InAl$_{2}$Sb$_{3}$ (P3m1) by AM05 → calculated minimum vertical band gap 0.406 eV
β-BiI (C2/m), +1.2% (100) biaxial strain by DFT (LDA) → average electron effective mass 0.12 m0; vs measured: BiI (C2/m): electron mass = 0.15 m_e (2.6e+18 carriers per cm³, in the basal plane, Shubnikov-de Haas cyclotron mass)
ZnCr$_{2}$Te$_{4}$ (Fd-3m) by PET-OMat-S (machine-learned potential) → V/N 26.7 Å3/atom
NbW$_{3}$TiN$_{5}$ (P3m1), fixed NbW$_{3}$CrN$_{5}$ cell by DFT-r2SCAN → electronic density of states near the Fermi level (within about 0.2 eV) 0.424 states/eV per atom